{"compound": "antiperovskite Sr3PbO", "space_group": "Pm-3m", "method": "hybrid DFT (HSE06)", "volume [Å³/atom]": 27.6, "experiment": "volume = 27.32 Å³/atom (diffraction)"}
{"compound": "rhombohedral CdPbPAs", "space_group": "R3m", "method": "hybrid DFT (HSE06)", "calculated band gap [eV]": 0.00}
{"compound": "trigonal Ta2WMoN4", "space_group": "P3m1", "method": "DFT (PBEsol)", "density of states within about 0.2 eV of the Fermi level [states/eV per atom]": 0.316, "shear modulus (Hill average) [GPa]": 239.2, "Young's modulus (Hill average) [GPa]": 591.7, "elastic constant C11 [GPa]": 648.7, "elastic constant C12 [GPa]": 213.1, "elastic constant C13 [GPa]": 218.5}
{"compound": "orthorhombic PtCu3", "space_group": "Cmmm", "method": "DFT-LDA", "volume [Å³/atom]": 12.1}
{"compound": "tetragonal Nb2RuNi", "space_group": "P4/mmm", "method": "DFT (r2SCAN)", "lattice constant a [Å]": 4.006, "lattice constant c [Å]": 3.709, "density [g/cm³]": 9.639, "mean distance to the nearest neighbour [Å]": 2.730}
{"compound": "monoclinic In3GaN2As2", "space_group": "Cm", "system": "+1% biaxial strain in the (010) plane", "method": "DFT (r2SCAN)", "lattice constant a [Å]": 12.51, "lattice constant b [Å]": 3.823, "lattice constant c [Å]": 6.811, "density [g/cm³]": 6.116, "mean distance to the nearest neighbour [Å]": 2.210, "shortest distance from N to its first shell of neighbours [Å]": 2.002}
{"compound": "monoclinic RbK2NaBr4", "space_group": "P2/m", "method": "DFT (PBEsol)", "remark": "without LO-TO splitting", "highest zone-center phonon [cm-1]": 146}
{"compound": "orthorhombic NiAu2Zn", "space_group": "Pmmm", "method": "DFT (PBEsol)", "bulk modulus [GPa]": 170}